initially bare RuAl(110), after adsorbing 16.0 H per nm², 1.00 nm² cell
functional: r²SCAN+rVV10
remark: r2SCAN+rVV10's magnetism here may be an artefact
average Bader charge, before surface modification, on surface Al atoms that receive 1 added H: 1.72 e
mean Bader charge of surface Al bonded to 1 added H, after modification: 2.17 e
average initial length of the Al–Ru back bonds left unbroken by the modification, for surface Al atoms that bond to 1 added H: 2.574 Å
average backbond length to Ru after the modification for surface Al bound to 1 of the added H (intact backbonds only): 2.565 Å

β-ZrF<sub>4</sub>(100) carrying one extra ZrF<sub>4</sub> formula unit, reaction Zr* + 4 F* + 3 C2H6(g) → ZrF(C2H5)3(g) + 3 HF(g) at the added Zr atom (originally bonded to 6 F), 1.54 nm² surface cell
functional: RPBE//r²SCAN+rVV10
remark: r2SCAN+rVV10 missed its lab check on which materials etch
overall ΔE per removed atom: 7.47 eV

SiH<sub>3</sub>N(C(CH<sub>3</sub>)(NCH<sub>3</sub>))(CH<sub>3</sub>)* → Me-amd* + SiH<sub>3</sub>* on the Si-terminated NiSi<sub>2</sub>(111) surface, Me-amd: N,N'-dimethylacetamidinate
functional: r²SCAN+rVV10//rev-vdW-DF2
remark: not checked against measurements
surface reaction energy ΔE, each adsorbate in its own cell: -0.94 eV

single gas-phase pair of neutral As and I atoms, lowest state found, positive when the dipole vector (− to +) points toward I
functional: scalar-relativistic r²SCAN
dipole moment at a separation of 2.2 Å: 0.54 D
dipole moment at a separation of 2.4 Å: -0.19 D

BO⁻ + Br dissociation channel of isolated BOBr⁻
functional: ωB97M-V//ωB97X-D3(BJ)
remark: not checked against measurements
ΔE<sub>diss</sub>(0 K): 2.13 eV

interstitial O atom in the vicinity of the a-SiO<sub>2</sub>/a-InGaZnO<sub>4</sub> interface, d = 1.6 Å from interface 2 into a-SiO<sub>2</sub>, bonding: 2 O (q = +2), 2 Si (q = -2)
functional: TASK
remark: one site in one model; a metastable level in HSE06; the defect moves or rebonds away from this site; not converged with the cell's size; the same calculation in HSE06 missed its lab check
(0/-1) charge transition level above the a-InGaZnO<sub>4</sub> VBM: 1.06 eV
(-1/-2) charge transition level above the a-InGaZnO<sub>4</sub> VBM: 1.02 eV

tetragonal polymorph of Hf<sub>0.5</sub>Zr<sub>0.5</sub>O<sub>2</sub> (P42/nmc) with germanium replacing 18.8% of the host cations, zero external stress, random alloy modelled by one Hf<sub>13</sub>Zr<sub>13</sub>Ge<sub>6</sub>O<sub>64</sub> SQS
functional: r²SCAN+rVV10
remark: the tetragonal cell is distorted, and is tetragonal only on average
effective coordination of O atoms: 2.7
mean bond distance of O to its bonded neighbours: 2.040 Å

amorphous In-Ga-Zn-O (In:Ga:Zn = 2:1:2), In atom (bonded to 6 O at 2.10 to 2.46 Å), defect-free quenched configuration #2
functional: HSE06 on r²SCAN geometries
remark: such values missed their lab check, which had only other elements; a learned potential made the glass
QCC C_Q for In-115: 291 MHz

clean (0001) facet of Ru, MoCl5 adsorbed on a full inhibitor layer of aniline (bound by aniline → C6H6N* + ½ H2; 1.9 per nm²), less one molecule per cell,, 1.57 nm² supercell
functional: rev-vdW-DF2//r²SCAN+rVV10
remark: not checked against measurements
energy of molecular adsorption, with negative values meaning bound: -5.45 eV

Cu grown pseudomorphically on Ag(110)
functional: PBEsol
remark: the same calculation in r2SCAN+rVV10 missed its lab check on wetting; two layers have merged into one denser, buckled layer
energy cost per atom of growing monolayer 2 from strain-free bulk metal: 0.33 eV
energy cost per atom of growing monolayer 3 from strain-free bulk metal: -0.04 eV

VZn<sub>3</sub> (Pm-3m, cubic)
functional: rev-vdW-DF2
mean atomic volume: 13.7 A^3/atom
measured: volume = 14.24 Å³/atom (diffraction)

monoclinic ZrO<sub>2</sub> (P2<sub>1</sub>/c, monoclinic), Te at the O position, O site, CN = 4 (Zr), d<sub>avg</sub> = 2.21 Å, M = 0 μB (q = +4), 1 μB (q = +3)
functional: DD-r²SCAN
remark: it has rearranged away from the named sites; one charge is never the lowest (negative U); an unsure charge correction
(4+/3+) transition level above the valence band: 3.38 eV
(4+/3+) transition level below the conduction band: 2.63 eV